Computed values

[r²SCAN] SrCuSeF (P4/nmm), substitutional S on the Se site (S_Se), 1 in every 8 substituted: unit-cell edge length a = 4.039 Å, c lattice constant = 8.815 Å, average bond length at the dopant site (4 nearest neighbors) = 2.382 Å, change in average atomic volume = -0.874 %
[r²SCAN] KNaZnO₂ (C2/c): volume per atom = 14.9 Å^3/atom [experimental value: KNaZnO2 (P21/c): volume = 15.13 Å³/atom (diffraction)]